First-principles data

1. GeSiC2 (R3m): PET-OMAD-S (machine-learned potential) V/N 11.1 Å3/atom
2. ilmenite CdSnO3 (R-3): vdW-DF V/N 14.3 Å3/atom
3. ZnMg5Hg2S4Te4 (P1): MACE-MPA-0+D3(BJ) (machine-learned potential) V/N 27.6 Å3/atom
4. NiAsSe3 (C2/m): rev-vdW-DF2 V/N 21.0 Å3/atom
5. In2AsSb (P3m1): PET-MAD-S 1.6 (machine-learned potential) V/N 31.6 Å3/atom
6. Se3S5 (I4/mmm): DFT (PBE) V/N 19.3 Å3/atom
7. InAlSc2Si4O14 (C2): SevenNet-0 (machine-learned potential) V/N 11.4 Å3/atom
8. Sn3TiS4Se4 (R3m): DFT (PBEsol) V/N 23.8 Å3/atom
9. Ga2BSb3 (Cc): DFT-LDA V/N 23.7 Å3/atom
10. WSnO5 (Pm): WC V/N 13.5 Å3/atom
11. TaZrC2 (P4/mmm): PET-MAD-S 1.6 (machine-learned potential) V/N 12.0 Å3/atom
12. HgCd3Te4 (P-43m): r2SCAN meta-GGA V/N 35.3 Å3/atom
13. Al4P2AsSb (Cm): DFT (PBE) V/N 23.6 Å3/atom
14. Ta2TiVSi8 (Cm): DFT (PBEsol) V/N 14.1 Å3/atom
15. tetragonal ZrO2: DFT (PBE) V/N 11.5 Å3/atom [experimental value: volume = 11.16 Å³/atom (diffraction)]
16. W2SSe3 (C2/m): PBE+D3(BJ) V/N 19.3 Å3/atom
17. TiS3 (P2_1/m): optB88-vdW V/N 18.9 Å3/atom [experimental value: volume = 18.12 Å³/atom (293 K, diffraction)]
18. Sb2S3 (R-3m): MACE-MPA-0+D3(BJ) (machine-learned potential) V/N 23.6 Å3/atom [experimental value: Sb2S3 (Pnma): volume = 24.25 Å³/atom (diffraction)]
19. HfZrTiGeO8 (I-4): SevenNet-0 (machine-learned potential) V/N 10.8 Å3/atom
20. TlAgTe (Pnma): DFT (PBE) V/N 28.8 Å3/atom [experimental value: volume = 27.44 Å³/atom (diffraction)]
21. PbMg3Ca4Ge4 (P-43m): DFT (PBE) V/N 27.3 Å3/atom
22. ZrHfCo4Si4 (C2/m): r2SCAN meta-GGA V/N 13.2 Å3/atom
23. θ-TaN (P-6m2): DFT (PBEsol) V/N 10.7 Å3/atom [experimental value: volume = 10.78 Å³/atom (diffraction)]
24. Sn2Mn3V3 (P-6m2): PET-OMat-S (machine-learned potential) V/N 14.5 Å3/atom
25. Cd3Se2Te (P3m1): bond-order (force field) V/N 29.5 Å3/atom
26. half-Heusler ZrNiSn (F-43m): DFT-LDA V/N 18.1 Å3/atom [experimental value: volume = 19.04 Å³/atom (diffraction)]
27. Ga4C3 (R-3m): DFT (PBEsol) V/N 12.3 Å3/atom
28. Ag2ScMg (P4/mmm): DFT (PBE) V/N 19.6 Å3/atom
29. InS (P-6m2): PET-OMAD-S+D3(BJ) (machine-learned potential) V/N 24.5 Å3/atom [experimental value: InS (Pnnm): volume = 23.29 Å³/atom (diffraction)]
30. ZrHfO4 (P2_1/m): MACE-MPA-0+D3(BJ) (machine-learned potential) V/N 11.3 Å3/atom
31. SiSn (Pm): PET-OMAD-S (machine-learned potential) V/N 26.7 Å3/atom
32. GeSiC (Imm2): DFT (PBEsol) V/N 14.2 Å3/atom